## Ti<sub>4</sub>SiN<sub>2</sub> (Cmcm)
r²SCAN results
density: 4.86 g cm⁻³
decomposition energy ΔE<sub>d</sub> (compound minus competing phases): 49 meV/atom
E<sub>coh</sub>: 6.14 eV atom⁻¹
electronic DOS g(E<sub>F</sub>): 0.51 per eV per atom

## α-ThSi2-type SrSi<sub>2</sub>
r2SCAN with the coupling to phonons results
Sommerfeld coefficient γ (r2SCAN, SOC-corrected where applicable): 2.75 mJ/(mol K²)

## SrAlSiN<sub>3</sub> (Cc)
HSE06 results
calculated smallest direct gap: 4.73 eV

## Y4InSe3 (I4/mmm)
r²SCAN results
e-ph-limited resistivity at 300 K, minimised over current direction: 29.67 μΩ·cm

## Mg<sub>7</sub>NiO<sub>8</sub> (P4/mmm)
r2SCAN+U, Reuss's bound at 300 K results
r2SCAN+U Reuss bulk modulus B<sub>R</sub> at 300 K: 163.0 GPa

## CdAlSbSe (R3m)
Boltzmann equation in r2SCAN+rVV10 results
fractional contribution of intermode tunnelling to κ<sub>ph</sub> at T = 300 K from the phonon Boltzmann equation in r2SCAN: 0.64 %
lattice thermal conductivity anisotropy κ<sub>max</sub>/κ<sub>min</sub> at 300 K (dispersion-corrected r2SCAN): 1.21
lattice thermal conductivity along the least conductive direction at 300 K (dispersion-corrected r2SCAN): 7.72 W/m·K
r2SCAN+vdW average phonon linewidth-to-frequency ratio at 300 K: 1.1 %
average lattice thermal conductivity at 300 K from the Boltzmann transport equation with r2SCAN: 8.82 W/m·K

## corundum-type In<sub>2</sub>O<sub>3</sub>(01-12) surface (R-3c)
r2SCAN+rVV10 results
E<sub>vac</sub> − E<sub>VBM</sub>: 6.19 eV
observed: In2O3 (Ia-3): ionisation energy = 8.15 eV

## Ta<sub>2</sub>Se (C2/m)
r²SCAN results
density: 13.20 g cm⁻³
decomposition energy ΔE<sub>d</sub> (compound minus competing phases): 47 meV/atom
E<sub>coh</sub>: 6.63 eV atom⁻¹
electronic DOS g(E<sub>F</sub>): 0.50 per eV per atom

## MoIr2 (Immm)
r²SCAN results
bulk elastic modulus: 348 GPa

## C49-TiSi<sub>2</sub>
r²SCAN results
r2SCAN square-wire resistivity ρ (w = 8 nm, T = 300 K, any SOC correction included): 32.0 μΩ·cm
electron momentum relaxation time at 300 K (Drude model): 26.1 fs
r2SCAN Ziman electron-phonon resistivity at 77 K, SOC-corrected where applicable: 1.02 μΩ·cm
r2SCAN plasma frequency: 3.32 eV
temperature coefficient of the phonon-limited resistivity at 300 K (r2SCAN, with any spin-orbit correction): 0.438 % per K
resistivity anisotropy ρ<sub>max</sub>/ρ<sub>min</sub> (r2SCAN, with any spin-orbit correction): 2.85
observed: TiSi2 (Fddd): plasma energy = 4.2 eV (Drude fit to optical constants)

## Er2SiBr2 (P-3m1)
r2SCAN+rVV10 results
cutoff MFP giving half of the total lattice thermal conductivity at 300 K by the BTE with the r2SCAN meta-GGA: 34.1 nm
four-phonon contribution to the total scattering rate of heat-carrying phonons at 300 K (BTE, r2SCAN): 11.7 %

## Ba<sub>3</sub>Si<sub>6</sub>O<sub>12</sub>N<sub>2</sub>(0001) surface (P-3)
r²SCAN results
E<sub>vac</sub> − E<sub>VBM</sub>: 4.39 eV

## MgAg<sub>5</sub>Al<sub>2</sub> (Immm)
r²SCAN results
signed spin polarisation of the current (majority +, minority −): 0.00 %
ħω_p (minimum over directions): 5.90 eV
intraband plasma frequency maximised over crystal directions: 7.19 eV
ρ × λ: 11.9 10⁻¹⁶ Ω m²
ρ<sub>0λ</sub> along the optimal transport axis: 10.2 10⁻¹⁶ Ω m²
resistivity scaling figure of merit ρ<sub>0</sub> × λ (worst axis): 13.1 10⁻¹⁶ Ω m²

## Hf<sub>8</sub>Ni<sub>4</sub>N (Imma)
r²SCAN results
density: 12.73 g cm⁻³
decomposition energy ΔE<sub>d</sub> (compound minus competing phases): 32 meV/atom
E<sub>coh</sub>: 6.33 eV atom⁻¹
electronic DOS g(E<sub>F</sub>): 0.68 per eV per atom

## Rb<sub>2</sub>SiS<sub>3</sub> (C2/m)
r²SCAN results
r2SCAN-BTE phonon thermal conductivity at 300 K, maximised over all directions: 0.74 W/m·K
r2SCAN isotope effect P = (κ<sub>pure</sub> − κ<sub>nat</sub>)/κ<sub>nat</sub> on the lattice thermal conductivity at 300 K: 1.34 %

## Ba<sub>4</sub>InBi<sub>4</sub> (P-43n)
r²SCAN results
average volume per atom: 43.6 Å³/atom

## Sc4NbN5 (I4/m)
linear response in r2SCAN results
electron-phonon coupling constant λ (r2SCAN): 0.68

## Y<sub>6</sub>N<sub>5</sub> (C2/m)
r²SCAN results
pressure derivative of the highest zone-centre vibrational frequency: 4.23 cm⁻¹ per GPa
Grüneisen parameter γ of the highest Γ-point mode: 1.14
dω/dP of the highest Raman-active mode: 4.19 cm⁻¹ per GPa
γ<sub>min</sub> for Γ-point modes with ω > 50 cm⁻¹: 1.06
bulk modulus under hydrostatic pressure: 138 GPa
highest Γ-point phonon frequency without LO–TO splitting: 511 cm-1

## CaMg<sub>4</sub>Sn<sub>2</sub>(201) surface (P4<sub>2</sub>/mnm)
r²SCAN results
surface energy per unit area: 0.70 J/m^2

## TlVS2 (Amm2)
r²SCAN results
shear modulus G: 18 GPa
E-modulus: 48 GPa

## Ba<sub>7</sub>Bi<sub>3</sub>O<sub>2</sub> (I4/mmm)
rev-vdW-DF2 results
magnetic moment per atom: 0.00 μB/atom

## TiNb<sub>5</sub>(151) surface (Cmmm)
r²SCAN results
surface energy per unit area: 2.35 J/m^2

## Zr<sub>5</sub>N<sub>2</sub> (C2/c)
r²SCAN results
average volume per atom: 17.3 Å³/atom

## Co5Al4Ge (P4/mmm)
Meep, on r2SCAN results
dense-line contrast of the mask: 95.8 %
mask-induced best-focus difference between two pitches: 5.1 nm

## Sm<sub>2</sub>PdAs<sub>2</sub> (P6<sub>3</sub>/mmc)
r²SCAN results
average volume per atom: 23.2 Å³/atom

## BeCdSi<sub>2</sub>As<sub>4</sub> (I-4)
Boltzmann equation in r2SCAN results
fractional contribution of intermode tunnelling to κ<sub>ph</sub> at T = 300 K from the phonon Boltzmann equation in r2SCAN: 0.34 %
lattice thermal conductivity anisotropy ratio κ<sub>max</sub>/κ<sub>min</sub> at 300 K (BTE, r2SCAN): 1.24
lattice thermal conductivity along the least conductive direction at 300 K (BTE, r2SCAN): 14.43 W/m·K
average phonon linewidth-to-frequency ratio at 300 K from the Boltzmann transport equation with r2SCAN: 0.51 %
average lattice thermal conductivity at 300 K from the Boltzmann transport equation with r2SCAN: 16.74 W/m·K
mean phonon thermal conductivity κ<sub>ph</sub> at 300 K and 20 nm grain size calculated with the r2SCAN functional: 3 W/m·K

## Ca<sub>2</sub>Cu<sub>6</sub>P<sub>5</sub>(107) surface (I4/mmm)
r²SCAN results
work function: 4.17 eV

## Li<sub>2</sub>ZrN<sub>2</sub> (P-3m1)
HSE06 results
calculated smallest direct gap: 3.59 eV
calculated fundamental gap including spin–orbit effects: 2.80 eV
density: 4.42 g cm⁻³
decomposition energy ΔE<sub>d</sub> (compound minus competing phases): -115 meV/atom

## RbIrSi (P4/nmm)
G₀W₀@r2SCAN results
hot-electron lifetime at 2 eV (G0W0): 6.5 fs
electron IMFP at 2 eV (G0W0): 2.9 nm
electron IMFP at 5 eV (G0W0): 0.6 nm
G0W0 hole lifetime at 2 eV: 8.9 fs
G0W0 hole inelastic mean free path at 2 eV: 2.86 nm

## Y3InTe2 (Immm)
r²SCAN results
density: 5.93 g cm⁻³
decomposition energy ΔE<sub>d</sub> (compound minus competing phases): 17 meV/atom
E<sub>coh</sub>: 4.48 eV atom⁻¹
electronic DOS g(E<sub>F</sub>): 0.22 per eV per atom

## Sb2OSe2 (C2/m)
HSE06 results
conduction-band DOS effective mass from HSE06: 1.14 m₀
HSE06 Fermi surface complexity factor for electrons: 6.5
HSE06 conduction-band effective mass in the light-mass direction: 0.11 m₀
HSE06 electron effective mass along the heaviest direction: 7.45 m₀
smallest HSE06-calculated vertical energy difference between the electron band and the next band near the CB edge: 0.61 eV
assured Fermi surface complexity factor for electrons from HSE06: 6.5

## AgGaGeSe<sub>4</sub> (I-4)
HSE06 results
calculated smallest direct gap: 2.20 eV
observed: Ag0.5Ga0.5Ge0.5Se2 (alloy, I-42d): band gap = 1.85 eV (optical absorption)